Q: What does HSE06@PBE give for an isolated sheet of MoSe2 (-1.2% in-plane uniaxial strain perpendicular to the shortest lattice vector)?
A: The computed smallest direct gap is 1.969 eV.

Q: What does GW (G0W0@LDA) give for MoSeS [P-3m1, no. 164] ((0001)-plane biaxial strain: +1.2%)?
A: The computed smallest direct gap is 1.863 eV.

Task: estimate the DFT (PBE) result for Y3Pd4 [R-3].
Answer: volume 20.9 Å³/atom

Q: What does DFT (PBEsol) give for Al2Co2Ti3 [C2/m, no. 12] ((001)-plane biaxial strain: -0.75%)?
A: The longest distance from Al to its first shell of neighbours is 3.154 Å and the strain normal to the (001) plane is 0.929 %.

Q: What does PET-OMat-S (machine-learned potential) give for YCrO3 [Pnma] (+1.5% biaxial strain in the (001) plane) (remark: not the ground state)?
A: The volume is 11.6 Å³/atom.

As measured, TaNaO3 (perovskite, Pnma) has a band gap of 4.0 eV (powder, solid-state synthesis at 850 °C).
Q: What does PBE0@PBE give for TaNaO3 [R-3, no. 148]?
A: The computed smallest direct gap is 7.272 eV.

Task: estimate the PBE+D3(BJ) result for MgZnSn2O6 [R3] (+1.2% biaxial strain in the (0001) plane).
Answer: computed smallest direct gap 1.686 eV

Q: What does DFT (PBE) give for HfSnO4 [P-421m]?
A: The volume is 12.7 Å³/atom.

Q: What does DFT (LDA) give for SrPbCl4 [R-3m]?
A: The lowest optical phonon at the zone centre (negative if imaginary) is 50.60 cm⁻¹.

Task: estimate the DFT (PBEsol) result for ZrTaCN [P3m1, no. 156] (under uniaxial strain of +2.4% in the [1-100] direction, other dimensions fixed).
Answer: mean distance to the nearest neighbour 2.264 Å, shortest distance from N to its first shell of neighbours 2.256 Å and longest distance from N to its first shell of neighbours 2.350 Å

Q: What does DFT (LDA) give for PtPdS2 [R3m, no. 160]?
A: The volume is 16.7 Å³/atom.

Task: estimate the PBE+D3(BJ) result for TaTi3Se8 [P-3m1] (+2.4% biaxial strain in the (0001) plane).
Answer: volume 21.4 Å³/atom

Q: What does DFT (r2SCAN) give for Co3FeS8 [R-3, no. 148]?
A: The net moment is 0.25 μB/atom.

Q: What does DFT (PBEsol) give for LiPdGa2 [Fm-3m] (+1.6% biaxial strain in the (001) plane)?
A: The density of states within about 0.2 eV of the Fermi level is 0.235 states/eV per atom, the mean Fermi velocity is 10.33 10⁵ m/s, the energy relative to the unstrained cell is 1.826 meV/atom and the mean in-plane stress, positive in tension is 1.324 GPa.

Task: estimate the DFT (PBEsol) result for a sheet of VFeBr6 (remark: not the ground state).
Answer: lattice constant a 6.356 Å, mean distance to the nearest neighbour 2.491 Å, height between the outermost atoms 2.871 Å, shortest distance from Br to its first shell of neighbours 2.486 Å and longest distance from Br to its first shell of neighbours 2.529 Å

Q: What does r²SCAN+D3(BJ)-ATM give for W4Se5Te3 [Pm, no. 6]?
A: The hole mass (harmonic mean over directions) is 1.079 m_e.

Task: estimate the HSE03 result for an isolated sheet of GeTe (under an in-plane biaxial strain of -1%).
Answer: computed band gap 0.55 eV

When NiSi (Pnma) is measured, the formation enthalpy is -20.6 kcal/mol (298 K).
Task: estimate the PET-OMat-S (machine-learned potential) result for B2 NiSi [Pm-3m, no. 221].
Answer: energy of formation -0.28 eV/atom

Task: estimate the DFT (PBEsol) result for Ag5AuSn2 [Pmm2].
Answer: density of states within about 0.2 eV of the Fermi level 0.297 states/eV per atom

Task: estimate the PET-OMat-S (machine-learned potential) result for HfBa2O4 [I4/mmm, no. 139] (under uniaxial strain of -1% in the [001] direction).
Answer: energy relative to the unstrained cell 0.840 meV/atom and uniaxial stress, positive in tension -1.593 GPa

Task: estimate the PET-OMat-S (machine-learned potential) result for NiIrSi [P63/mmc, no. 194].
Answer: lowest optical phonon at the zone centre (negative if imaginary) -121.2 cm⁻¹

Task: estimate the DFT (LDA) result for HfSnS2Se2 [P2/m, no. 10] (remark: doubtful: it includes the strain energy of another functional's geometry).
Answer: energy of formation -0.89 eV/atom

Task: estimate the PET-OMAD-S (machine-learned potential) result for In10CdCa [P6/mmm, no. 191].
Answer: volume 27.9 Å³/atom

Q: What does DFT (PBE) give for Ti2ZrHfSi8 [Cm, no. 8] (at p = 8 GPa)?
A: The density of states within about 0.4 eV of the Fermi level is 0.260 states/eV per atom.

Experiment gives NiGe (Pnma) a volume of 13.40 Å³/atom (diffraction).
Q: What does DFT (LDA) give for MnP-type NiGe?
A: The volume is 12.7 Å³/atom.

Q: What does PET-MAD-S 1.6 (machine-learned potential) give for W2BSi [P-6m2, no. 187]?
A: The shear modulus (Hill average) is 140.3 GPa, the Young's modulus (Hill average) is 352.6 GPa, the elastic constant C11 is 366.4 GPa, the elastic constant C12 is 127.4 GPa, the elastic constant C13 is 200.9 GPa and the elastic constant C33 is 412.1 GPa.

Task: estimate the DFT (PBEsol) result for LuLaO3 [P3m1, no. 156] (under uniaxial strain of -0.75% in the [11-20] direction).
Answer: energy relative to the unstrained cell 0.031 meV/atom and uniaxial stress, positive in tension -0.109 GPa

Q: What does GW (G0W0@PBEsol) give for In4TeSe2S [P3m1, no. 156]?
A: The computed band gap is 0.69 eV.

Task: estimate the WC result for Al3InP4 [R3m, no. 160].
Answer: hole mass (harmonic mean over directions) 0.336 m_e

Task: estimate the DFT (r2SCAN) result for NbBGe2 [P3m1, no. 156].
Answer: lowest optical phonon at the zone centre (negative if imaginary) 133.0 cm⁻¹

Q: What does MACE-MPA-0 (machine-learned potential) give for Li2TaBiN4 [C2/m]?
A: The energy of formation is -0.27 eV/atom.

Q: What does PBE+D3 give for KO3Br [R3m, no. 160] ((0001)-plane biaxial strain: -1%)?
A: The mean electron mass is 0.69 m_e.